Benchmark for wadeite-type Rb2TiSi3O9

Volume. Calculations give 13.85 Å³/atom with HSE06 hybrid DFT and 13.75 Å³/atom with r2SCAN meta-GGA. Measurements give 13.65 Å³/atom (diffraction).